In experiments on SnO2 (P42/mnm), the density is 6950 kg/m³ (tetragonal, 293 K) and a = 4.72, c = 3.16 Å (rutile type). rutile SnO2 in P42/mnm was studied in DFT (PBE), where its calculated density equals 6.654 g/cm3, its mean NN distance equals 2.087 Å, its unit cell dimension a equals 4.820 Å, its lattice constant c equals 3.238 Å and its average distance from the Sn site to its 6 nearest neighbors equals 2.088 Å.

InGaAl3P5 in Imm2 (-1.2% biaxial strain in the (010) plane) was studied in DFT (PBEsol), where its first-shell In bond distance (max.) equals 2.500 Å and its strain along the (010) plane normal equals 0.824 %.

Within r2SCAN meta-GGA, WMoN2 in P-3m1, no. 164 (biaxially strained by -1.5% in the (0001) plane) is found to have a theoretical band-gap energy of 0.0 eV.

In the lab, unstrained SiC (α, hexagonal, P63mc) shows a hole mass of 1 m_e. 33R-SiC (uniaxial strain ∥ [0001]: -0.8%) was studied in r2SCAN meta-GGA, where its hole conductivity effective mass (directional harmonic mean) equals 0.610 m₀, its E(ε) − E(0) equals 1.181 meV per atom and its uniaxial stress (tension positive) equals -4.603 GPa.

Within mBJ, Y3Sc4N7 in C2/m, no. 12 (remark: doubtful) is found to have a conduction-band effective mass of 0.32 m₀.

Within DFT-LDA, YInN2 in P4/mmm, no. 123 (remark: doubtful) is found to have an electronic density of states near the Fermi level (within about 0.2 eV) of 0.024 states/eV per atom.

Within r2SCAN meta-GGA, Hf2GeO6 in P-3m1 (on the lattice of Hf2ZrO6) is found to have a hole conductivity effective mass (directional harmonic mean) of 0.978 m₀.

ScInAl2O6 in R32, no. 155 (R32-type order, 100% pairs of dissimilar atoms) was studied in r2SCAN meta-GGA (remark: doubtful: it includes the strain energy of another functional's geometry), where its energy relative to the ordered R3 structure equals 3.931 meV per atom.

As measured, unstrained SiO2 (P42/mnm) has an optical gap of 8.75 eV (single crystal, 290 K, optical absorption threshold). α-quartz SiO2 in P3221 (-4.5% biaxial strain in the (0001) plane) was studied in GW (G0W0@PBE), where its theoretical min. direct gap equals 9.279 eV.

Within MACE-MPA-0 (machine-learned potential), Cu2ScGaO4 in P-3m1, no. 164 is found to have a C44 of 25.57 GPa, a polycrystalline Poisson's ratio ν (Hill average) of 0.344, a vL (polycrystal) of 6.120 km s⁻¹, a polycrystalline shear wave velocity of 2.984 km s⁻¹ and a Debye temperature (elastic) of 431.0 K.

Within DFT (PBEsol), GaVS4 in Cmcm (-1.6% biaxial strain in the (001) plane) is found to have a volume of 20 A^3/atom.

Gd2Ni3Si5 in Ibam, no. 72 was studied in PBE+U, where its net magnetic moment μ equals 0.0 Bohr magnetons per atom.

As measured, unstrained InP (F-43m) has a hole mass of 0.6 m_e (298 K, density-of-states). zincblende InP ((001) in-plane biaxial strain of +2.4%, no out-of-plane cell relaxation) was studied in RPBE, where its hole conductivity effective mass (directional harmonic mean) equals 0.097 m₀.

Experimentally, SnS2 (CdI2 type, P-3m1) has a smallest direct gap of 2.88 eV (single crystal, forbidden direct transitions, optical absorption). SnS2 in I-42d, no. 122 was studied in GW (G0W0@PBE), where its theoretical min. direct gap equals 3.054 eV.

Within PET-OMat-S (machine-learned potential), MoOS in F-43m, no. 216 (strained +1.8% in shear between [001] and [110]) is found to have a lowest zone-center optical phonon frequency (negative if imaginary) of 300.9 1/cm.

Ba2SrZr3O9 in Cmmm, no. 65 (at a pressure of 20 GPa) was studied in DFT (PBEsol), where its unit cell dimension a equals 5.714 Å, its unit cell dimension b equals 17.11 Å, its lattice constant c equals 4.035 Å, its calculated density equals 6.565 g/cm3, its mean NN distance equals 2.176 Å and its average distance from the Zr site to its 6 nearest neighbors equals 2.018 Å.

Within r2SCAN meta-GGA, Cs2HgBr4 in P21 (remark: doubtful: it includes the strain energy of another functional's geometry) is found to have a formation energy of -1.6 eV/atom.

InGa3AlN5 in Cm, no. 8 (uniaxial strain ∥ [100]: +3%, transverse dimensions constant) was studied in DFT (PBE), where its E(ε) − E(0) equals 10.94 meV per atom and its uniaxial stress (tension positive) equals 9.478 GPa.

CdSc2O4 in Fd-3m, no. 227 was studied in DFT (PBEsol), where its GH equals 57.05 GPa, its E_VRH equals 152.3 GPa, its C11 equals 203.4 GPa, its C12 equals 128.3 GPa and its C44 equals 75.49 GPa.

Within PET-OMat-S (machine-learned potential), CaSnO2S in P4/mmm, no. 123 (at a pressure of 3 GPa) is found to have a volume of 17 A^3/atom.

Hg4Zn4S3Te5 in P3m1, no. 156 was studied in Stillinger-Weber (force field), where its volume equals 27 A^3/atom.

Within PW91, D022 NbAl3 (uniaxial strain ∥ [001]: +2.4%) is found to have a volume of 16 A^3/atom.

In experiments on MnO (Fm-3m), the ordered moment is 4.58 μB (for Mn). Within DFT (PBEsol), rock-salt MnO in Fm-3m (remark: not the ground state) is found to have an electronic density of states near the Fermi level (within about 0.2 eV) of 0.524 states/eV per atom, a mean Fermi speed of 4.391 10⁵ m/s, a spin polarization ratio near the Fermi energy of 30.03 % and a maximum local spin moment of 4.130 μB.

Within PBEsol+D3(BJ), B3PAsSb in P3m1, no. 156 is found to have a volume of 14 A^3/atom.

HgZnNCl in P3m1, no. 156 was studied in PBE+D3(BJ), where its volume equals 21 A^3/atom.

ScAlN2 in P4/mmm (+3% shear strain between [100] and [001]) was studied in GW (G0W0@PBE), where its theoretical band-gap energy equals 1.7 eV.

Within PET-OMAD-S (machine-learned potential), InAlPSb in Pmm2, no. 25 is found to have a Debye temperature (elastic) of 264.0 K.

Within DFT (PBEsol), a 2D sheet of GeBi2S2Te2 (uniaxially strained in-plane by +0.8%, normal to a shortest lattice vector) (remark: without LO-TO splitting) is found to have a maximum zone-center phonon frequency (no LO-TO splitting) of 237 1/cm.

Within DFT (PBEsol), Mo2NbCN2 in Pm (-2.4% biaxial strain in the (001) plane) is found to have an electronic density of states near the Fermi level (within about 0.2 eV) of 0.387 states/eV per atom, an E(ε) − E(0) of 17.44 meV per atom and an average in-plane stress (σxx + σyy)/2 (tensile > 0) of -10.41 GPa.

MgZnIn4O8 in F-43m, no. 216 (biaxially strained by -3% in the (001) plane) was studied in revPBE+D3(BJ), where its theoretical min. direct gap equals 1.563 eV.

Within SevenNet-l3i5 (machine-learned potential), InAuSe in Cmme, no. 67 (remark: doubtful: it relaxed to a cell whose proportions differ from the given one's by over 8%) is found to have a volume of 35 A^3/atom.

Within rev-vdW-DF2, WMoSe3Te in P3m1, no. 156 is found to have a hole conductivity effective mass (directional harmonic mean) of 1.172 m₀.